Calculations on the (001) surface of scheelite-type KTcO4 [I41/a] with r2SCAN+rVV10 (remark: about 1.1 eV less on a face of like energy) yield an EA (semi-local DFT) of 4.27 eV and an ionisation potential from a semi-local functional of 7.93 eV.
Calculations on Zr2TiN [Immm, #71] with RPBE yield a DFT (RPBE) adsorption energy for H* of -1.01 eV, a RPBE adsorption energy of OH of -2.199 eV and a relative adsorption energy Ead(H) − Ead(OH) at the RPBE level of 1.19 eV.
With r²SCAN, we obtain for Bi16Zr7SiO40 [Cm, #8] a formation energy per atom of -2.08 eV/atom.
With r²SCAN, we obtain for a dilute Mo solute in MnFe6Co5 [Cmmm] a solution energy of Mo of 0.58 eV, a solution enthalpy ΔH_sol of Mo at the solid solubility limit of 0.58 eV and a relaxation volume of the Mo solute of 3.8 Å^3.
Calculations on a (100) slab of Yb3AlO [Pm-3m, #221] with RPBE yield a DFT (RPBE) adsorption energy for N* of -1.82 eV.
With r²SCAN, we obtain for interstitial Be in orthorhombic MgSiN2 [Pna21] a Be–host binding energy for a single guest atom of -5.23 eV, a ΔV_rel(Be_i) of 8.3 Å^3 and a change in total magnetization of the cell upon insertion of one Be atom of 0.00 Bohr magnetons.
Calculations on CeFeCo [Imma] with r2SCAN, from the Fermi surface yield an average Drude plasma frequency of 2.93 eV.
With r²SCAN, we obtain for V64C15S [I-4m2, #119] (no spin) a density of 6.05 g/cm³, a cohesive energy of the solid of 5.45 eV/atom and a DOS at the Fermi level of 0.509 per eV per atom.
In experiments on SrSnO3 (Pnma), the ionisation energy is 7.923 eV (film, 11 nm, in situ UPS). Calculations on the (100) surface of cubic SrSnO3 [Pm-3m] with HSE06, as a correction to r2SCAN+rVV10 (remark: from the mean of two faces 0.7 eV apart) yield an IP (HSE06) of 5.74 eV and a HSE06 electron affinity of the most stable surface of 2.49 eV.
With r²SCAN, we obtain for the (011) surface of CaGaP [Pnma] an E_vac − EF of 2.70 eV.
With G0W0 with spin-orbit coupling, we obtain for AgCdInS3 [I-42d, #122] a theoretical energy band gap of 1.66 eV.
With r²SCAN, we obtain for Al4As2O9 [Pbam, #55] a formation energy per atom of -2.64 eV/atom.
Calculations on Er3Cu3Sb4 [I-43d, #220] with HSE06+D3 yield a density of 9.73 g/cm³ and a decomposition energy ΔEd (compound minus competing phases) of -48 meV per atom.
With DD-r2SCANH, we obtain for magnesium carbodiimide [R-3m, #166] a theoretical energy band gap of 6.64 eV.
With an optimally tuned hybrid with spin-orbit coupling, we obtain for Cu2Al2Te3S [C2] a theoretical energy band gap of 2.31 eV.
Calculations on Mg7In4 [C2/m, #12] with r²SCAN yield a compression modulus of 46 GPa.